Computed values

When Mn5Cr(PO4)6 in P1 is calculated with hybrid DFT (HSE06), the computed Eg is 2.0 eV.
When ZnWO₄ in No. 13 is calculated with r²SCAN shifted to the HSE06 gap, the E_onset (direct absorption, α = 1/μm) is 4.55 eV, the computed E_onset − Eg is 0.14 eV, the E_onset (direct absorption, α = 10/μm) is 4.93 eV, the α_dir(589 nm) is 0.00 per μm and the maximum theoretical PV efficiency for a 0.5-micrometer-thick absorber (direct absorption only) is 0.0 %.
When CuAlGe₂S₆ in No. 15 is calculated with DFT (r2SCAN), the ratio of bulk modulus to shear modulus is 1.55, the longitudinal speed of sound is 3.97 km s⁻¹, the sound velocity vT (shear mode) is 2.34 km s⁻¹, the average speed of sound is 2.59 km s⁻¹, the Debye temperature θD is 275 K and the minimum lattice thermal conductivity is 0.61 W m-1 K-1.
In experiments on SrAl2O(BO3)2 (R32), the volume is 13.84 Å³/atom (diffraction). We ran DFT (r2SCAN) on SrAl₂O(BO₃)₂ in No. 155 and found that its volume per atom is 14 Å^3/atom.
We ran r²SCAN+rVV10 on Na5AgAs2 in P63/mmc and found that its per-atom electron population of the occupied Ag(4d) states is 9.8, its normalized first moment of the occupied Ag 4d projected density of states about the VBM is -4.68 eV, its per-atom electron population of the occupied As(4s) states is 1.7, its normalized first moment of the occupied As 4s projected density of states about the VBM is -9.79 eV, its per-atom electron population of the occupied As(4p) states is 4.6 and its normalized first moment of the occupied As 4p projected density of states about the VBM is -1.34 eV.
When PdAg₄Au₃ in No. 12 is calculated with DFT (r2SCAN), the absorption cross section per particle volume (C_abs/V) for a small sphere immersed in water, 400 to 700 nm is 31 μm²/μm³ and the absorption cross section per particle volume (C_abs/V) for a small sphere immersed in water, 700 to 1350 nm is 3.0 μm²/μm³.
When Nb₂RuGa₃ in No. 194 is calculated with DFT (r2SCAN), the DOS at EF is 0.69 per eV per atom.
When Mg₂MoB₆ in No. 191 is calculated with DFT (r2SCAN), the C11 is 539 GPa, the C12 is 73.1 GPa, the C13 is 64.8 GPa, the C33 is 349 GPa and the C44 is 156 GPa.
We ran DFT (r2SCAN) on TiNb₂C₃ in No. 12 and found that its bare intraband plasma frequency ħω_p is 5.80 eV, its minimum unscreened ħω_p over polarizations is 5.45 eV, its lowest plasmon frequency is 23.41 eV, its solar-weighted absorptance of an optically thick sample is 45 %, its VLT (10 nm film) is 43 % and its hyperbolic bandwidth is 0.00 eV.
Experiment gives KCuHfS3 (Cmcm) an optical gap of 1.7 eV (roughly, at an unstated temperature, by diffuse reflectance, on a powder). When KCuHfS3 in Cmcm is calculated with hybrid DFT (HSE06), the computed Eg is 1.6 eV.
When Y₂Au₄Al₃ in No. 64 is calculated with DFT (r2SCAN), the interband ε2 at 3 eV is 9.9 and the interband ε2 at 5 eV is 7.5.
We ran r²SCAN+rVV10 on CoTaTe2 in P21/c and found that its absorption cross section per particle volume (C_abs/V) for a small sphere immersed in water, 400 to 700 nm is 11 μm²/μm³ and its absorption cross section per particle volume (C_abs/V) for a small sphere immersed in water, 700 to 1350 nm is 4.3 μm²/μm³.
We ran r²SCAN+rVV10 on BaErCuTe2Se in Cmcm and found that its hole effective mass along a is 0.28 m₀, its mh* along b is 0.71 m₀ and its hole effective mass along c is 1.3 m₀.
We ran r²SCAN+rVV10 on BaScBi in No. 139 and found that its interband ε2 at 3 eV is 11 and its interband ε2 at 5 eV is 8.7.
We ran DFT (r2SCAN) on Yb₂YTaO₇ in No. 63 and found that its shortest Ta–O bond length is 1.97 Å, its shortest Yb–O bond length is 2.15 Å and its shortest Y–O bond length is 2.30 Å.
When Zr₃Ti₃N in No. 227 is calculated with DFT (r2SCAN), the saturation magnetisation μ_0M_s is 0.27 T and the DOS spin polarization at EF is 3 %.
We ran DFT (r2SCAN) on MgZn2(AsO4)2 in P21/c and found that its average Bader volume of Mg is 4.8 Å³, its average Bader volume of Zn is 10.5 Å³, its average Bader volume of As is 7.7 Å³ and its average Bader volume of O is 15.8 Å³.
When CuPS₃ in No. 148 is calculated with r²SCAN+rVV10, the 3d-projected local density of states at the Fermi level per eV per copper atom is 0.62, the 3p-projected local density of states at the Fermi level per eV per phosphorus atom is 0.032 and the 3p-projected local density of states at the Fermi level per eV per sulfur atom is 0.35.
We ran DFT (r2SCAN) on SrCe(PO₄)₂ in No. 12 and found that its computed direct band gap is 1.60 eV.
We ran r²SCAN+U on Ba₂MnTaO₆ in No. 15 and found that its average Bader volume of Ba is 21.0 Å³, its average Bader volume of Mn is 8.0 Å³, its average Bader volume of Ta is 8.9 Å³ and its average Bader volume of O is 12.6 Å³.
We ran r²SCAN+rVV10 on Sn₆Se₅S in No. 12 and found that its interband ε2 at 3 eV is 18 and its interband ε2 at 5 eV is 4.4.
We ran DFT (r2SCAN) on CsHgInF₆ in No. 74 and found that its shortest In–F bond length is 2.06 Å, its shortest Hg–F bond length is 2.21 Å and its shortest Cs–F bond length is 3.18 Å.
We ran DFT (r2SCAN) on Pt₇ZnBi₂P₂ in No. 139 and found that its density of states at the Fermi energy including spin-orbit interaction is 0.53 per eV per atom.
We ran DFT (r2SCAN) on Rb₂PbCr₂O₈ in No. 166 and found that its rate of change of the band gap with pressure is 0.7 meV/GPa, its computed volume deformation potential of the band gap aV is -0.03 eV, its computed volume deformation potential of the minimum direct band gap is 0.94 eV and its B is 43.1 GPa.
When Ni3Pt3Sn2 in Pmmm is calculated with DFT (r2SCAN), the per-atom electron population of the occupied Sn(5p) states is 2.7 and the mean energy of the filled tin 5p states measured from the Fermi level is -4.95 eV.
We ran r²SCAN shifted to the HSE06 gap + spin-orbit coupling on ordered CaI₁.₅Cl₀.₅ in No. 12 and found that its long-wavelength limit of the optical refractive index n∞ is 1.86, its electronic dielectric constant is 3.44, its n(589 nm) is 1.90, its Δn(λ → ∞) is 0.019, its Δn(589 nm) is 0.022 and its νd is 26.
When La₂ZrPt₄Ge₃ in No. 115 is calculated with DFT (r2SCAN), the interband ε2 at 3 eV is 12 and the interband ε2 at 5 eV is 9.2.
We ran DFT (r2SCAN) on Fe₄ZnGaC₂ in No. 187 and found that its volume per atom is 11 Å^3/atom.
We ran DFT (r2SCAN) on V₂Cr₄Si₅ in No. 72 and found that its shortest Cr–Si bond length is 2.30 Å, its Cr–Cr nearest-neighbor distance is 2.36 Å, its Si–Si nearest-neighbor distance is 2.36 Å and its shortest V–Si bond length is 2.48 Å.
When Li₄TiMoO₆ in No. 5 is calculated with r²SCAN+U shifted to the HSE06 gap, the refractive index at 589 nm for light polarized along c is 2.11, the refractive index at 589 nm nearly normal to the bc plane is 2.34 and the principal refractive index at 589 nm approximately along b* is 2.40.
When AgCd₂IO₆ in No. 146 is calculated with DFT (r2SCAN), the computed lowest direct bandgap including spin-orbit interaction is 0.38 eV.
When Sn2P2S6 in P21/c is calculated with DFT (r2SCAN), the C11 is 60.3 GPa, the C12 is 10.4 GPa, the C13 is 14.6 GPa, the C22 is 21.5 GPa, the C23 is 15.4 GPa and the C33 is 26.5 GPa.